First-principles data

- Ta3Co5 (space group Cmmm): r2SCAN+rVV10 density of states within about 0.4 eV of the Fermi level 0.854 states/eV per atom
- ordered Rb0.5Li0.5O3 (space group C2/m): MACE-MPA-0 (machine-learned potential) (remark: doubtful: it relaxed to a cell whose proportions differ from the given one's by over 8%) volume 16.0 Å³ per atom
- Pt3GeSi2 (space group Cm): optB86b-vdW (remark: doubtful: it includes the strain energy of another functional's geometry) formation energy -0.35 eV per atom
- rhombohedral perovskite KNbO3, biaxially strained by -2% in the (0001) plane: DFT-r2SCAN (remark: without LO-TO splitting) highest zone-center phonon 612 cm⁻¹; vs measured: unstrained KNbO3 (R3m): highest zone-centre phonon = 600 cm⁻¹ (A1(TO) frequency)
- Mg5SSe4 (space group Immm): DFT-HSE06 (remark: doubtful: it includes the strain energy of another functional's geometry) formation energy -1.43 eV per atom
- MgZn2S2Se (space group I-4m2): PET-OMAD-S+D3(BJ) (machine-learned potential) volume 20.7 Å³ per atom
- GeSi6C (space group P3m1): DFT-HSE06 volume 17.9 Å³ per atom
- MoCrB2 (space group Amm2): DFT-r2SCAN density of states within about 0.2 eV of the Fermi level 0.525 states/eV per atom, mean Fermi velocity 4.401 10⁵ m/s
- NaTaN2 (space group R-3m): GW (G₀W₀@PBE) computed smallest direct gap 2.692 eV
- Sc4Bi3Te (space group Cmmm): MS1 volume 26.7 Å³ per atom
- Ag3Cu (space group I4/mmm): DFT-HSE06 lowest optical phonon at the zone centre (negative if imaginary) 97.61 cm⁻¹
- beta-cristobalite SiO2 (space group I-42d), biaxially strained by +3% in the (110) plane: DFT-HSE06 strain normal to the (110) plane -0.524 %
- LiSrIrH6 (space group F-43m): SevenNet-l3i5 (machine-learned potential) lowest optical phonon at the zone centre (negative if imaginary) -95.78 cm⁻¹
- LaSeF (space group P4/nmm), using the LaSF cell parameters: DFT-HSE06 computed band gap 1.80 eV; vs measured: unstrained LaSeF (P4/nmm): band gap = 2.2 eV
- AgBi3S6 (space group P-1): DFT-r2SCAN lattice constant a 4.219 Å, lattice constant b 6.952 Å, lattice constant c 8.782 Å, density 6.210 g/cm³, mean distance to the nearest neighbour 2.581 Å, shortest distance from S to its first shell of neighbours 2.402 Å
- Ba5SSe4 (space group Immm), +0.8% uniaxial strain along [010]: DFT-HSE06 computed band gap 2.86 eV
- V6CN5 (space group P-3m1): PET-OMat-S (machine-learned potential) elastic constant C44 167.7 GPa, Poisson's ratio (Hill average) 0.286, longitudinal speed of sound in a polycrystal 8.876 km/s, transverse speed of sound in a polycrystal 4.862 km/s, elastic Debye temperature 780.9 K
- HfNi5 (space group Cmmm), biaxially strained by +3% in the (100) plane: rev-vdW-DF2 (remark: doubtful: the average over energy may be far from the value at the Fermi level itself, and can even change the other way) density of states within about 0.2 eV of the Fermi level 1.020 states/eV per atom
- TeBr3 (space group Cm), under 1.5 GPa pressure: PET-OMat-S+D3(BJ) (machine-learned potential) (remark: without LO-TO splitting) highest zone-center phonon 225 cm⁻¹
- ordered Cd0.2Zn0.8Te (space group R3m): SevenNet-l3i5 (machine-learned potential) shear modulus (Hill average) 17.16 GPa, Young's modulus (Hill average) 45.25 GPa, elastic constant C11 65.04 GPa, elastic constant C12 32.77 GPa, elastic constant C13 24.45 GPa, elastic constant C33 80.47 GPa
- V8Au (space group I4/mmm), +1% biaxial strain in the (001) plane: DFT-r2SCAN strain normal to the (001) plane -1.034 %
- Fr2AgAuS2 (space group C2/m): DFT-PBEsol highest zone-centre vibration of the computed cell 332.8 cm⁻¹, energy of mixing from FrAgS and FrAuS in the Cmcm structure -1.239 meV/atom
- Li4MgN2 (space group R-3m): DFT-PBEsol volume 10.7 Å³ per atom
- Y2In2GaN5 (space group R-3m), -0.75% biaxial strain in the (10-10) plane: CHGNet 0.3.0 (machine-learned potential) energy relative to the unstrained cell 0.123 meV/atom, mean in-plane stress, positive in tension -0.741 GPa